Computed values

At the EAM (force field) level, rhombohedral Al6Ag [R-3] shows an atomic volume of 17 Å³ per atom.
According to PBE, orthorhombic MnNa2Cl4 [Pbam] has an atomic volume of 23 Å³ per atom. Experimentally, MnNa2Cl4 (Pbam) has a volume of 22.66 Å³/atom (diffraction).
According to PBEsol, rhombohedral Zn4HgSeS2Te2 [R3m] (remark: doubtful: the k-mesh, or the interpolation on it, may be too coarse) has an atomic volume of 25 Å³ per atom.
According to SevenNet-l3i5 (machine-learned potential), GaN has an atomic volume of 12 Å³ per atom. When GaN (P63mc) is measured, the volume is 11.52 Å³/atom (diffraction).
At the r2SCAN level, cubic AlNi3 [Fm-3m] shows an atomic volume of 11 Å³ per atom.
According to PET-MAD-S 1.6+D3(BJ) (machine-learned potential), orthorhombic Cd2ZnMgF8 [Immm] has an atomic volume of 13 Å³ per atom.
At the r2SCAN level, TiN shows an atomic volume of 9 Å³ per atom. When it is measured, the volume is 9.49 Å³/atom (diffraction).
According to LDA, Li2ClF [P4/mmm] has an atomic volume of 12 Å³ per atom.
According to PBEsol, trirutile MgSb2O6 has an atomic volume of 11 Å³ per atom. In experiments on it, the volume is 10.97 Å³/atom (diffraction).
According to GFN1-xTB (tight binding), monoclinic CSi7 [Pm] has an atomic volume of 19 Å³ per atom.
According to PET-OMat-S (machine-learned potential), CuNiAl [I4mm] has an atomic volume of 12 Å³ per atom.
At the PBE level, cubic Ti2C [Fd-3m] shows an atomic volume of 13 Å³ per atom.
According to Stillinger-Weber (force field), tetragonal Zn2TeS [P-4m2] has an atomic volume of 24 Å³ per atom.
According to AM05, monoclinic HgCd4MgSe4S2 [Cm] has an atomic volume of 27 Å³ per atom.
At the RPBE level, NaKH2 [P4/mmm] shows an atomic volume of 20 Å³ per atom.
At the PBEsol level, InAs shows an atomic volume of 28 Å³ per atom. Measurements on InAs (F-43m) find a volume of 27.79 Å³/atom (diffraction).
According to PBEsol, orthorhombic LiC [Immm] has an atomic volume of 12 Å³ per atom. When it is measured, the volume is 11.99 Å³/atom (diffraction).
At the PBE level, rhombohedral GaBi2InO6 [R3] shows an atomic volume of 14 Å³ per atom.
At the PBE level, orthorhombic Ge2ZrTiO8 [C222] shows an atomic volume of 12 Å³ per atom.
At the PET-OMat-S (machine-learned potential) level, monoclinic Ca4IBr7 [Cm] shows an atomic volume of 35 Å³ per atom.
According to r2SCAN+D3(BJ), rhombohedral CdCl2 [R-3m] has an atomic volume of 25 Å³ per atom. Measurements on it find a volume of 24.94 Å³/atom (diffraction).
At the PET-OMAD-S+D3(BJ) (machine-learned potential) level, monoclinic HfBr4 [P2/c] shows an atomic volume of 29 Å³ per atom.
At the r2SCAN level, monoclinic Nb4Ta2CN2 [C2] shows an atomic volume of 14 Å³ per atom.
According to PET-MAD-S 1.6 (machine-learned potential), monoclinic Zn6Cd3Mg3Se8S4 [Cm] has an atomic volume of 24 Å³ per atom.